First-principles data

| formula | symmetry | system | functional | remark | result | lab value |
|---|---|---|---|---|---|---|
| cubic AgBC4N4 | P-43m | +2.25% uniaxial strain along [111] | PET-MAD-S 1.6+D3(BJ) (machine-learned potential) | - | volume per atom 19 Å³/atom | - |
| orthorhombic Mg3SSe2 | Immm | +1% biaxial strain in the (001) plane | PET-OMat-S (machine-learned potential) | - | E_strained − E_unstrained 1.646 meV per atom; mean in-plane stress σ∥ (positive = tensile) 1.304 GPa | - |
| hexagonal BaPtZn | P6_3/mmc | - | PET-OMat-S (machine-learned potential) | - | VRH shear modulus G 15.39 GPa; VRH Young's modulus 41.87 GPa; single-crystal elastic constant C11 80.38 GPa; single-crystal elastic constant C12 58.03 GPa; single-crystal elastic constant C13 34.08 GPa; single-crystal elastic constant C33 56.51 GPa | - |
| orthorhombic Cs2AuCl | Cmcm | - | DFT (PBEsol) | - | effective mass of electrons 0.71 m0 | - |
| monoclinic Mg2C3 | C2/m | - | HSE06 hybrid DFT | - | unit-cell edge length a 4.783 Å; lattice constant b 4.665 Å; lattice constant c 5.008 Å; density 2.598 g/cm3; mean nearest-neighbour (NN) spacing 1.684 Å; angle β between the conventional lattice vectors a and c 104.5 degrees | a = 4.831, b = 4.7 Å (synchrotron powder X-ray diffraction, on the paper's own axes), density = 2.58 g/cm³ (β, monoclinic) |
| rhombohedral NaAgPbSnCl6 | R3 | - | N12-SX | - | harmonic mean of the directional hole effective masses 1.341 m0; energy of mixing ΔE_mix (reference states: Na2PbSnCl6 and Ag2PbSnCl6, both in space group R3) 5.897 meV per atom | - |
| CsSbN | C2/m | - | HSEsol | - | calculated band-gap energy 0.0 eV | - |
| monoclinic Ta2Cu | P2_1/m | - | PET-MAD-S 1.6 (machine-learned potential) | - | volume per atom 16 Å³/atom | - |
| cubic ZrRuFeSn | F-43m | - | r²SCAN+rVV10 | - | ΔEf -0.3 eV per atom | - |
| D03 Cu3Al | - | +2% biaxial strain in the (111) plane | DFT-LDA | without LO-TO splitting | ω_max(Γ) 332 1/cm | - |
| LaLuCu2O2S2 | P4mm | - | r2SCAN meta-GGA | - | volume per atom 16 Å³/atom | - |
| monoclinic Y4CuAg3Sn2 | Cm | - | GAM | doubtful: it relaxed to a cell whose proportions differ from the given one's by over 8% | volume per atom 24 Å³/atom | - |